HfSSe (space group P3m1, no. 156), isolated sheet, number of layers: 3; PBEsol; valence band maximum below the vacuum level: 5.70 eV
Zr₄CAs₄ (space group I4/mmm, no. 139); PBEsol; atomic volume: 25.7 Å³ per atom
GeSn₂N₄ (space group P2₁/m, no. 11), (010) surface plane, 8.3 Å thick film; PBEsol; specific surface energy: 1.69 J/m²
InAlN₂ (space group P3m1, no. 156); PBEsol; ΔEf: -0.66 eV atom⁻¹
Cs2SnI6 (space group Fm-3m); MACE-MPA-0 (machine-learned potential); K0: 9 GPa
HfPt₃S₃Se₅ (space group Pm, no. 6), isolated sheet, 1-layer-thick film; LDA (remark: doubtful); valence band maximum below the vacuum level: 5.46 eV
Fe2Co4InAl (space group R-3m), Cr substituting for Fe, 25% Cr; r²SCAN; total spin magnetic moment of the cell: 19.09 μB; largest atomic spin magnetic moment: 2.965 μB
Ca4Hf3SnO12 (space group P-1); LDA; average electron effective mass: 0.53 m_0
geikielite (magnesium titanium trioxide), (0001) surface plane, 18.5 Å thick film; BLYP; valence band maximum below the vacuum level: 5.76 eV
beta-zirconium monosilicide (space group Cmcm, no. 63), neutral zirconium interstitial, Si-rich environment, 24 atoms per supercell; PBEsol; defect formation energy: 9.21 eV
BaPbSn₂F₈ (space group C2/m, no. 12); rev-vdW-DF2; lattice constant a: 14.74 Å; b lattice parameter: 4.328 Å; unit-cell parameter c: 7.271 Å; ρ_calc: 5.345 g/cm³; mean nearest-neighbor separation: 2.299 Å; lattice parameter β (conventional cell): 100.5 °
copper monoxide (CuO) (space group P4₂/mmc, no. 131); PW91; atomic volume: 11.2 Å³ per atom [experiment: CuO (C2/c): volume 10.11 Å³/atom (diffraction)]
Sc3RuC4 (space group Immm), (100) surface, 4.9 Å film; PBEsol; work function: 3.62 eV
tetragonal chromium monoboride; PBEsol; ΔEf: -0.59 eV atom⁻¹ [experiment: CrB (orthorhombic, Cmcm): formation enthalpy -78.9 kJ/mol (298 K)]
SnPb₂Se₂Te (space group Immm, no. 71), (100) surface plane, 4.3 Å thick film; r²SCAN (remark: doubtful: it includes the strain energy of another functional's geometry); specific surface energy: 0.17 J/m²
Ti₃CN₂ (space group C2/m, no. 12), (100) surface plane, 13.5 Å thick film; r²SCAN; specific surface energy: 3.49 J/m²
PtAuIn₄ (space group R-3m, no. 166), neutral missing gold atom, 24-atom supercell, referenced to the pure elements; PBEsol; defect formation energy: 1.36 eV
Pb2SSe (space group R-3m), (11-20) surface, 4.3 Å film; r²SCAN; valence band maximum below the vacuum level: 4.96 eV
MgZn₂Te₃ (space group P3m1, no. 156), selenium substituting for tellurium (next to 4 Zn), substituted fraction x = 1/12; PET-OMAD-S (machine-learned potential); substitution energy: -0.32 eV
2H-tantalum disulphide; r2SCAN+rVV10 (remark: doubtful: it includes the strain energy of another functional's geometry); ΔEf: -1.26 eV atom⁻¹ [experiment: formation enthalpy -354 kJ/mol (powder, Kubaschewski's thermochemical tables)]
AlB₃P₄ (space group P-43m, no. 215); LDA; ΔEf: -0.23 eV atom⁻¹
SiGeO4 (space group P21/c); HSE06@PBE; calculated band gap Eg: 4.56 eV
CsCNS (space group Pnma, no. 62), (100) surface plane, 7.9 Å thick film; rev-vdW-DF2; valence band maximum below the vacuum level: 5.31 eV
zinc-blende GaSb (space group F-43m), (110) surface, 6.4 Å film; PBE+D3(BJ) (remark: doubtful: it includes the strain energy of another functional's geometry); specific surface energy: 0.70 J/m²